1. Ge11Si (P3m1, #156): HSE06+D3(BJ) theoretical bandgap 0.88 eV
2. Hf3TiO8 (P-4m2, #115), under 4 GPa: PBEsol theoretical E_g (direct) 2.245 eV
3. AlGe2TaO6 (Fm-3m, #225), under 2 GPa: PBE0@PBE theoretical E_g (direct) 3.809 eV
4. Tl3GeF7 (P4/mbm, #127): PET-MAD-S 1.6 (machine-learned potential) volume 17.1 A^3/atom
5. BaSnNb2O6 (P4/mmm, #123): PW91 theoretical bandgap 0.00 eV
6. lithium osmate (LiOsO3) (R-3c, #167), +3% (0001) biaxial strain: PET-OMAD-S (machine-learned potential) strain energy E_s 14.34 meV/atom, average of the two in-plane principal stresses (tension taken as positive) 7.660 GPa
7. CaCu5-type SrCu5, -3% (0001) biaxial strain: PBEsol density of states within about 0.2 eV of the Fermi energy 0.463 states/eV per atom, average of the two in-plane principal stresses (tension taken as positive) -3.723 GPa
8. Ti2TaCo6Pt3 (Pmm2): EAM (force field) B_0 201 GPa
9. LaCuS2 (P21/c, #14), [010] axis strained uniaxially by -1%: PBE m_h* (harmonic average over directions) 0.500 m0, strain energy E_s 0.655 meV/atom, applied uniaxial stress (σ > 0 for tension) -1.008 GPa
10. InAl2Sb3 (P3m1): PBE theoretical bandgap 0.50 eV
11. SrGdCu10 (P6/mmm, #191): PBE volume 15.8 A^3/atom
12. RbC8 (P6/mmm): SevenNet-l3i5 (machine-learned potential) volume 14.1 A^3/atom
13. Mo3SnS8 (P-6m2): PBEsol (remark: doubtful: it includes the strain energy of another functional's geometry) enthalpy of formation -0.69 eV atom⁻¹
14. CuAuGa2Se4 (I-4, #82): SevenNet-l3i5 (machine-learned potential) (remark: without LO-TO splitting) ω_max(Γ) 215 1/cm
15. lithium iodide (LiI) (Fm-3m, #225), under 3 GPa: r2SCAN volume 24.5 A^3/atom; vs measured: LiI (Fm-3m) at ambient pressure: volume 27.00 Å³/atom (diffraction)
16. SnSSe, sheet: r2SCAN (remark: doubtful) ionisation energy 6.41 eV